Computed values

DFT-r2SCAN predicts that CdGe4O10Zn (Amm2) (-2.4% biaxial strain parallel to (001)) (remark: doubtful) has a directional harmonic mean hole mass ⟨1/mh*⟩⁻¹ of 1.278 m_e. DFT-PBE predicts that cubic BaSnO3 (Pm-3m) (started as P4mm) (remark: doubtful) has a G_Hill of 86.28 GPa, a Young's modulus (Voigt–Reuss–Hill average) of 208.5 GPa, an elastic stiffness constant C11 of 226.0 GPa, an elastic stiffness constant C12 of 65.69 GPa, an elastic stiffness constant C44 of 90.63 GPa and a ν_VRH of 0.208. In the lab, BaSnO3 (Pm-3m) shows a shear modulus of 99.9 GPa (polycrystal, 95% dense, ultrasonic pulse-echo), a Young's modulus of 244 GPa (cubic, ceramic, 298 K, about 95% dense) and a Poisson's ratio of 0.22 (cubic, ceramic, 298 K, about 95% dense, derived from measured E and G). DFT-PBEsol gives TiMoAlC (P-3m1) (at 2 GPa) a lattice parameter a of 3.008 Å, a lattice parameter c of 13.40 Å, a density ρ of 5.780 g/cc, an average nearest-neighbour interatomic distance of 2.254 Å, a minimum first-shell coordination distance d_min of Ti of 2.081 Å and a maximum distance from Ti to its first-shell neighbors of 2.081 Å. DFT-r2SCAN predicts that FHK2 (P4/mmm) (under biaxial strain of +3% in the (110) plane, other dimensions fixed) has a calculated bandgap energy of 4.3 eV. LAK gives Sn2GeSi2 (Imm2) (+2.4% uniaxial strain along [100]) a strain energy per atom of 5.078 meV/atom and a uniaxial stress (tension positive) of 2.458 GPa. DFT-PBEsol predicts that a 2D sheet of Bi4SSe2Te3 has a calculated bandgap energy of 0.8 eV. HSE06@PBE predicts that MgZn5Se6 (P3m1) (+1.6% biaxial strain in the (10-10) plane) has a calculated bandgap energy of 2.4 eV. DFT-r2SCAN gives NbPtSe4 (P2/m) a DOS within ~0.2 eV of EF of 0.548 states/eV per atom. DFT-PBEsol gives Co2PdSi4Zr (Pm) (pressure: 8 GPa) a DOS within ~0.2 eV of EF of 0.409 states/eV per atom. DFT-PBE predicts that Ca2Cl3Br (P-6m2) has a lowest zone-center optical phonon frequency (negative if imaginary) of 32.69 1/cm and an ε∞ (isotropic average) of 2.535. DFT (LDA) gives InN (F-43m) a heat of formation of -0.3 eV/atom. As measured, InN (P63mc) has a formation enthalpy of -4.8 kcal/mol (298 K). DFT-r2SCAN predicts that ordered SnTe1.5S0.5 (R-3m) (keeping the Sn2Se3S lattice) has an average nearest-neighbour interatomic distance of 2.745 Å and an avg. NN distance at the Te site (3 neighbors) of 2.882 Å. MACE-MPA-0 (machine-learned potential) gives cubic Laves phase Au2Na (keeping the Au2Bi lattice) a lowest zone-center optical phonon frequency (negative if imaginary) of 50.28 1/cm. SevenNet-0 (machine-learned potential) gives beta-cobalt aluminide (pressure: 5 GPa) a cell volume per atom of 11 Å3/atom. DFT-r2SCAN predicts that BaCaO6Zr2 (P4/mmm) has an average electron effective mass of 0.52 m_e. DFT-PBEsol gives zinc-blende aluminum phosphide (under biaxial strain of +3% in the (111) plane, other dimensions fixed) a calculated bandgap energy of 1.4 eV. Experiment gives unstrained AlP (F-43m) a band gap of 2.45 eV (300 K, indirect). DFT-PBEsol predicts that L12 MnNi3 (remark: doubtful) has an average Fermi velocity of 2.348 10⁵ m/s. DFT (LDA) gives TiWZn6 (P4/mmm) (+2% biaxial strain parallel to (001)) a cell volume per atom of 14 Å3/atom. DFT-PBEsol predicts that TaNbC2 (P-6m2) has a DOS within ~0.2 eV of EF of 0.813 states/eV per atom and an average Fermi velocity of 3.573 10⁵ m/s. DFT-HSE06 gives Janus SnSSe (P3m1) a calculated bandgap energy of 1.3 eV. When SnSSe (alloy, P-3m1) is measured, the band gap is 1.59 eV (nanostructure, diffuse reflectance). SevenNet-0 (machine-learned potential) gives As2In3Sb (P3m1) a heat of formation of -0.2 eV/atom. DFT-PBE predicts that SrTiO3 (P4mm) has an ε∞ (isotropic average) of 6.184, an isotropically averaged refractive index n(λ → ∞) of 2.487 and a ne − no of -0.001. Experimentally, SrTiO3 (Pm-3m) has an electronic permittivity of 6.2 (from n squared). Experimentally, SrTiO3 (cubic, Pm-3m) has a refractive index of 2.41 (mean index). Experimentally, SrTiO3 (phase not stated) has a size of the birefringence of 0.001 (single crystal, 99% 18O-substituted, ferroelectric, approximate low-temperature maximum, zero field, rotating analyzer). vdW-DF predicts that AlBN2 (Pmm2) has a heat of formation of -1.1 eV/atom. DFT-r2SCAN predicts that O2PbSTi (P4/mmm) has a calculated bandgap energy of 0.4 eV. rVV10 gives MgSe3Si (Cm) (pressure: 1.5 GPa) a lattice parameter a of 14.28 Å, a length of lattice vector b of 3.624 Å, a lattice parameter c of 9.329 Å, a density ρ of 3.987 g/cc, an average nearest-neighbour interatomic distance of 2.419 Å and an average distance from the Mg site to its first coordination shell of 2.653 Å. DFT-PBEsol predicts that ordered In0.2Al0.8Sb (Cm) has a density ρ of 4.591 g/cc, an average nearest-neighbour interatomic distance of 2.674 Å, a lattice parameter a of 14.58 Å, a length of lattice vector b of 4.400 Å, a lattice parameter c of 10.77 Å and a conventional unit cell angle β of 119.5 °. r²SCAN+D3(BJ) gives CdMg2O6Zn3 (Cm) (uniaxially strained by -1.5% along [001]) a calculated bandgap energy of 1.6 eV. SCAN predicts that AuBr2Cu (R-3m) has a DOS within ~0.2 eV of EF of 0.281 states/eV per atom and an average Fermi velocity of 2.620 10⁵ m/s. DFT-PBE predicts that Fe2Tm3Zn2 (Pnma) has a heat of formation of -0.1 eV/atom. DFT-PBEsol gives CeSn3 (Pm-3m) (remark: doubtful) an average Fermi velocity of 2.933 10⁵ m/s. DFT-PBE predicts that FeLa2O6Sc (P4/mmm) (pressure: 9 GPa) has a DOS within ~0.2 eV of EF of 0.377 states/eV per atom, a spin polarization near EF of -78.69 % and a largest single-site spin moment (m_max) of 1.986 Bohr magnetons. PET-MAD-S 1.6 (machine-learned potential) gives Ag4La2MgTl (P4/mmm) a K0 of 57 GPa.